Computed values

At the DFT (PBE) level, orthorhombic MgSiN2 [Pna21, No. 33] (-2% uniaxial strain along [100]) shows a volume of 11 Å³/atom.

According to MACE-MPA-0 (machine-learned potential), LiNbO3-type TiZnO3 has an energy relative to the C2/m structure of -43.35 meV/atom.

According to GLLB-SC, Ge2Bi2Se5 [Cm] has a hole mass (harmonic mean over directions) of 0.484 m_e.

According to DFT (PBEsol), Al2In3NP4 [Cm, No. 8] (on the lattice of Ga3Al2NP4) has a mean distance to the nearest neighbour of 2.214 Å and a mean distance from the In site to its 4 nearest neighbours of 2.339 Å.

Experiment gives LaScO3 (Pnma) a band gap of 6.0 eV (onset of optical conductivity). At the hybrid DFT (HSE06) level, cubic perovskite LaScO3 [Pm-3m] shows a calculated band gap of 4.0 eV.

According to DFT-LDA, ordered TaMoS3.5Se0.5 [P3m1, No. 156] has a density of states within about 0.4 eV of the Fermi level of 0.329 states/eV per atom.

At the DFT (PBEsol) level, FeSeS [Pmn21, No. 31] shows a longest distance from S to its first shell of neighbours of 2.420 Å.

According to PET-MAD-S 1.6+D3(BJ) (machine-learned potential), AgScBr4 [P2/m, No. 10] (-2.4% uniaxial strain along [001], other dimensions held) has an energy relative to the unstrained cell of 2.135 meV/atom and a uniaxial stress, positive in tension of -0.976 GPa.